DFT results

Experiment gives unstrained GeO2 (amorphous) a density of 3.62 g/cm³. According to PBEsol, germanium dioxide (GeO2) (No. 20) (+2% equibiaxial strain in (001)) has a lattice parameter along the a axis of 5.135 Å, a unit cell dimension b of 9.207 Å, a c-axis lattice parameter of 8.579 Å, a density of 3.427 g/cm³, a mean nearest-neighbour (NN) spacing of 1.740 Å and a shortest bond length from O to its first coordination sphere of 1.726 Å. At the PBE level, C2SiTi (No. 8) (external pressure of 6 GPa) shows an atomic volume of 11 Å^3/atom. According to r2SCAN, ordered Sn0.25Si0.75O2 (No. 160) has a ΔEf of -2.5 eV per atom. In experiments on GeTe (amorphous), the optical gap is 0.7 eV (298 K, Tauc gap). At the r2SCAN level, cubic germanium telluride (No. 225) shows a calculated band gap of 0.2 eV. At the PBEsol level, Al3CuNi (No. 156) (+2.4% [1-100]/[0001] shear strain) shows a mean nearest-neighbour (NN) spacing of 2.426 Å, a shortest bond length from Cu to its first coordination sphere of 2.445 Å and a largest Cu–ligand distance in the first coordination shell of 2.773 Å. When Pt3Sn (Pm-3m) at ambient pressure is measured, the volume is 16.00 Å³/atom (diffraction). At the r2SCAN level, L12 Pt3Sn (Pm-3m) (at 4 GPa) shows an atomic volume of 16 Å^3/atom. According to PET-OMat-S (machine-learned potential), MoN5Ti3Zr (No. 160) (-1.6% equibiaxial strain in (0001)) has a strain-induced change in total energy of 5.851 meV/atom and an average of the two in-plane principal stresses (tension taken as positive) of -5.922 GPa. At the MACE-MPA-0 (machine-learned potential) level, silver indium molybdate (AgInMo2O8) (No. 82) shows an atomic volume of 13 Å^3/atom.